## In2PSb (R3m), substitutional Mg on the In site (Mg_In) (next to 1 P and 3 Sb), 1/14 substitution
PBEsol results
lattice constant a: 4.334 Å
lattice constant c: 21.81 Å
mean distance from the doped site to its 4 nearest neighbours: 2.668 Å
change in volume per atom: -0.980 %

## BiSbS2I2 (Pmc21), substitutional Ge on the Bi site (Ge_Bi), 1/4 substitution
PBE+D3(BJ) results
lattice constant a: 4.049 Å
lattice constant b: 10.17 Å
lattice constant c: 8.446 Å
mean distance from the doped site to its 3 nearest neighbours: 2.416 Å
change in volume per atom: -1.223 %

## Pb5S4Se (I4/mmm)
LDA results
lattice constant a: 4.168 Å
lattice constant c: 29.45 Å
density: 8.068 g/cm³
mean distance to the nearest neighbour: 2.921 Å
shortest distance between two atoms: 2.904 Å

## WMoS2Se2 (P3m1)
r²SCAN+D3(BJ) results
lattice constant a: 3.232 Å
lattice constant c: 25.43 Å

## WHfN2 (P-6m2), substitutional O on the N site (O_N), 1/18 substitution
r2SCAN results
lattice constant a: 2.933 Å
lattice constant c: 5.889 Å
mean distance from the doped site to its 6 nearest neighbours: 2.270 Å
change in volume per atom: 0.109 %

## GaSc2N3 (P-3m1), -0.5% in-plane biaxial strain, (0001)-oriented (pseudocubic {111})
PBEsol results
lattice constant a: 3.108 Å
lattice constant c: 7.525 Å

## MoWC2 (Pmm2), substitutional P on the C site (P_C) (next to 4 Mo and 2 W), 6.25% P doping
PBEsol results
lattice constant a: 2.841 Å
lattice constant b: 2.919 Å
lattice constant c: 5.049 Å
mean distance from the doped site to its 6 nearest neighbours: 2.299 Å
change in volume per atom: 2.475 %

## ZnYAsO (P4/nmm)
PBE results
lattice constant a: 3.958 Å
lattice constant c: 8.930 Å
density: 5.822 g/cm³
mean distance to the nearest neighbour: 2.410 Å
shortest distance between two atoms: 2.253 Å
expt.: a = 3.942, c = 8.84 Å (single crystal, single-crystal X-ray diffraction)